Computed values

| Formula | Symmetry | Method | Result | experiment |
|---|---|---|---|---|
| Fe2Se | #63 | r2SCAN+rVV10 | 3d-projected local density of states at the Fermi level per eV per iron atom 0.49; 4p-projected local density of states at the Fermi level per eV per selenium atom 0.32 | - |
| orthorhombic tungsten monoboride | - | r2SCAN | atomic volume 10.3 Å3/atom | WB (I41/amd): volume 10.27 Å³/atom (diffraction) |